Calculated properties

## dinickel orthosilicate spinel, ε_biax = +1.2% in the (111) plane
AM05 results
magnetization M: 0.57 μB per atom

## calcite-type VBO3 (space group R-3c), -1.2% biaxial strain in the (0001) plane
DFT-PBE results
magnetization M: 0.40 μB per atom
measured: unstrained VBO3 (R-3c): saturation moment per atom = 0.362 μB (single crystal, static magnetisation)

## WReS4 (space group P-3m1), constrained to the TaWS4 lattice
DFT-PBEsol results
magnetization M: 0.00 μB per atom

## FeCo (space group R-3m)
DFT (r2SCAN) results
magnetization M: 2.22 μB per atom
measured: Fe0.5Co0.5 (Pm-3m): saturation moment per atom = 2.42 μB (magnetization)

## Eu2Si5N8 (space group Pmn21)
PBE+U results
magnetization M: 0.93 μB per atom

## MnKS2 (space group C2/c), +1.6% uniaxial strain parallel to [100]
DFT-PBEsol results
magnetization M: 0.50 μB per atom

## MoCrN2 (space group R-3m)
DFT (r2SCAN) results
remark: not the ground state
magnetization M: 0.70 μB per atom

## ordered FeSe0.5Te0.5 (space group P4/nmm), +3% uniaxial strain parallel to [110]
PBE+D3(BJ) results
magnetization M: 0.94 μB per atom

## spinel cadmium thiochromite (space group Fd-3m)
PBEsol+U results
magnetization M: 0.86 μB per atom
measured: net moment = 0.857 μB/atom (at 2 K, by SQUID magnetometry, on a single crystal)

## molybdenum(IV) oxide (space group P42/mnm), constrained to the PbO2 lattice
DFT (LDA) results
magnetization M: 0.67 μB per atom

## MnMgSrF6 (space group P-31c)
DFT (r2SCAN) results
magnetization M: 0.56 μB per atom

## MnScCsF6 (space group Imma)
DFT (r2SCAN) results
magnetization M: 0.00 μB per atom